Simulation summary

ordered KBaNbTe0.125S3.875 [P1, no. 1] by HSEsol -> atomic volume 28.8 A^3/atom
Ti2TaW2C5 [P6_3/mmc, no. 194] by r²SCAN -> atomic volume 10.4 A^3/atom
Re3B [P6322] by r²SCAN -> atomic volume 12.9 A^3/atom [experiment: Re3B (Cmcm): volume 12.21 Å³/atom (diffraction)]
YRe4Si2 [P42/mnm], no spin by r²SCAN -> atomic volume 15.9 A^3/atom